Simulation summary

At the mBJ level, Bi2SO5 in P1 (at 5 GPa) shows a calculated direct band gap of 4.263 eV. At the PBEsol level, FrK2Ag3Sb2 in R-3m shows a bulk modulus of 21 GPa. At the PBEsol+DMFT level, Hf2Fe6B in Fm-3m shows a calculated band-gap energy of 0.00 eV. According to r2SCAN, Co1 Mo1 Ru6 in Cmm2, orthorhombic (uniaxial strain ∥ [010]: +1.6%) has an a-axis lattice constant of 5.390 Å, a unit cell dimension b of 8.642 Å, a unit-cell edge length c of 4.643 Å, a density of 11.69 g/cc, a mean distance to the closest neighbouring atom of 2.635 Å and a minimum distance from Ru to its nearest neighbors of 2.621 Å. At the LDA level, Al1 Ga1 Hf6 N1 in F-43m, cubic shows a density of states within about 0.2 eV of the Fermi energy of 0.889 states/eV per atom. At the GAM level, Ga1 O8 Pb4 Ta1 in Cmmm, orthorhombic (at 2 GPa) shows a direction-averaged hole mass m_h (harmonic mean) of 0.544 m₀. At the r2SCAN level, Ga1 Ni5 Si1 in P4/mmm, tetragonal shows a density of states within about 0.2 eV of the Fermi energy of 0.926 states/eV per atom. According to mBEEF, Co2 Fe1 Ni2 in R3m, rhombohedral has a density of states within about 0.2 eV of the Fermi energy of 1.010 states/eV per atom, a near-E_F spin polarization of -73.84 % and a largest local magnetic moment (spin contribution) of 2.743 Bohr magnetons. According to HSE06, Sc5AgS8 in F-43m (-1% biaxial strain in the (111) plane) has a calculated direct band gap of 2.400 eV, an E_strain of 1.756 meV atom⁻¹ and a ⟨σ_∥⟩ (tension positive) of -1.204 GPa. At the PBEsol level, Al3 Cu6 Nb1 Ti2 in P4/mmm, tetragonal shows a volume of 13.4 Å^3/atom. According to PBEsol, manganese(III) sulfide in R-3c, rhombohedral has an a-axis lattice constant of 5.684 Å, a unit-cell edge length c of 15.52 Å, a density of 4.728 g/cc, a mean distance to the closest neighbouring atom of 2.270 Å, a minimum distance from Mn to its nearest neighbors of 2.270 Å and a maximum first-shell Mn–neighbour separation r_max of 2.303 Å. At the PBEsol level, As1 Ge1 La4 Se2 in P2/m, monoclinic shows an a-axis lattice constant of 7.450 Å, a unit cell dimension b of 4.318 Å, a unit-cell edge length c of 7.474 Å, a density of 6.312 g/cc, a mean distance to the closest neighbouring atom of 3.030 Å and a conventional-cell β of 109.6 deg. According to PBEsol+U, Cu1 Mn1 O2 in P-1, triclinic (+1% uniaxial deformation along [100], cell otherwise fixed) has a net magnetization of 0.00 Bohr magnetons per atom. At the r2SCAN level, Ba3 O1 S2 in P-3m1, trigonal (ordering with P3m1 symmetry, 17% of pairs unlike) shows a conduction-band effective mass of 0.46 m₀. According to HSEsol, Cd1 Pb1 Se3 Sn1 in I4mm, tetragonal has a volume of 25.9 Å^3/atom. According to vdW-DF2, rock salt scandium antimonide in Fm-3m, cubic has a C44 of 27.46 GPa, a ν (Hill average) of 0.246, a longitudinal wave velocity of the polycrystalline aggregate of 4.557 km s⁻¹, a polycrystalline shear wave velocity of 2.646 km s⁻¹ and a Θ_D (elastic) of 289.0 K. At the r2SCAN level, Ge3 O4 in Pbam, orthorhombic shows a maximum first-shell O–neighbour separation r_max of 2.007 Å. At the PBEsol level, Be2Cd3SSe4 in I-4m2 (+1.5% biaxial strain in the (001) plane) shows a conduction-band effective mass of 0.12 m₀. According to PBEsol, C1 Ir1 Mg1 Mn1 Ru1 in Pmmm, orthorhombic (remark: not the ground state) has a volume of 12.6 Å^3/atom. At the HSE06 level, Fe2 Ir7 in P-31m, trigonal (remark: not the ground state) shows a density of states within about 0.2 eV of the Fermi energy of 0.487 states/eV per atom, a near-E_F spin polarization of 1.52 % and a largest local magnetic moment (spin contribution) of 3.640 Bohr magnetons. At the PBEsol level, strontium zinc tungstate in Fm-3m, cubic shows a volume of 12.4 Å^3/atom. In experiments on Sr2ZnWO6 (Fm-3m), the volume is 12.59 Å³/atom (diffraction). According to r2SCAN+rVV10, Ni1 Os2 Pd1 Sn4 Ta4 in I-4, tetragonal has a conduction-band effective mass of 0.67 m₀. According to vdW-DF-C09, Al4 Hf2 Y1 in I4/mmm, tetragonal (-0.8% (001) biaxial strain) has a density of states within about 0.2 eV of the Fermi energy of 0.788 states/eV per atom. At the PBEsol level, Ba3 Ga2 Ge2 in Immm, orthorhombic (-1.2% (001) biaxial strain) shows a volume of 29.8 Å^3/atom. According to r2SCAN+D3(BJ), Hf1 Se6 Sn1 Ta1 in Cm, monoclinic (at 3 GPa) has a density of states within about 0.2 eV of the Fermi energy of 0.221 states/eV per atom. At the PBEsol level, Cd1 Mg3 Se8 Zn4 in P3m1, trigonal shows an enthalpy of formation of -0.84 eV per atom. At the PBEsol level, Fe5 Mn2 Ti1 in I4/mmm, tetragonal (+1.5% (001) biaxial strain) (remark: doubtful: it relaxed to a cell whose proportions differ from the given one's by over 8%) shows a density of states within about 0.2 eV of the Fermi energy of 1.122 states/eV per atom, a near-E_F spin polarization of -14.29 %, a largest local magnetic moment (spin contribution) of 1.487 Bohr magnetons, an E_strain of 5.667 meV atom⁻¹ and a ⟨σ_∥⟩ (tension positive) of 5.163 GPa. According to HSE06, Cs2 Te5 in C2/m, monoclinic has an enthalpy of formation of -0.63 eV per atom. According to rVV10, C5H4N2O3S2 in P-1 (remark: doubtful) has a direction-averaged hole mass m_h (harmonic mean) of 1.866 m₀. According to PBEsol, S1 Se1 Sr1 Zn1 in R3m, rhombohedral has a volume of 22.2 Å^3/atom. At the r2SCAN level, Cd2 Mg1 S5 Sn2 in R-3m, rhombohedral shows a density of 5.002 g/cc, a mean distance to the closest neighbouring atom of 2.759 Å, an a-axis lattice constant of 3.921 Å, a unit-cell edge length c of 48.38 Å and a mean bond length between the S site and its 6 nearest neighbours of 2.782 Å. At the HSE06 level, Rb2MgBr2Cl2 in I4/mmm shows a calculated direct band gap of 5.620 eV and a direction-averaged hole mass m_h (harmonic mean) of 1.953 m₀.